DFT results

crystal; symmetry; case; experiment; functional; remark; result
SnSeS; Imma; (110) face, t_film = 8.1 Å; -; PBE+D3(BJ); doubtful: it includes the strain energy of another functional's geometry; surface energy γ 0.45 J/m^2
Co3PdGeSi3; R3; Zn_Ge, substituted fraction x = 1/4; -; AM05; doubtful: it includes the strain energy of another functional's geometry; substitution energy E_sub -0.44 eV
CaGa4O7; C2/c; -; -; DFT-PBE; -; "a 13.27 Å; cell parameter along the b axis 9.223 Å; lattice parameter c 5.681 Å; ρ 4.250 g/cm³; average nearest-neighbor distance 1.890 Å; cell angle beta (conventional cell) 104.5 °"
Sr3CrN3; P6_3/m; -; -; DFT-PBEsol; -; mean atomic volume 18.9 Å3/atom
SnSiGe2; Pm; Bi substituting for Si (site 1 of 3), 1 in 6; -; DFT (LDA); -; calculated occupied-unoccupied gap 0.000 eV
Mn2SiS4 olivine; -; Al_Mn (site 2 of 2), substituted fraction x = 1/8; -; DFT-PBEsol; -; "a 12.41 Å; cell parameter along the b axis 7.268 Å; lattice parameter c 5.824 Å; average distance from the dopant site to its 6 nearest neighbors 2.440 Å; relative change in volume per atom -1.966 %"
2H-CuGaO2; P6_3/mmc; (10-10) face, t_film = 10.2 Å; -; DFT (LDA); -; "average nearest-neighbor distance 1.843 Å; film thickness measured between the outermost atomic centers 9.277 Å; smallest interatomic separation 1.813 Å"
WMoN2; P3m1; -; -; PET-MAD-S 1.6 (machine-learned potential); without LO-TO splitting; top zone-centre optical mode 728 1/cm
CrNiTe2; Imm2; (010) face, t_film = 5.7 Å; -; DFT-PBE; -; "average nearest-neighbor distance 2.647 Å; film thickness measured between the outermost atomic centers 5.503 Å; smallest interatomic separation 2.544 Å"
WMoSe3Te; Pmn21; sheet, 1 layer; -; rev-vdW-DF2; doubtful; ionization potential 5.49 eV
KFeS2; C2/c; -; ordered moment 2.43 μB (powder, for Fe, neutron diffraction); DFT-PBE; -; maximum local spin moment 2.745 μ_B
CuZnSe2; R3m; (11-20) face, t_film = 7.8 Å; -; DFT (LDA); -; work function Φ 5.79 eV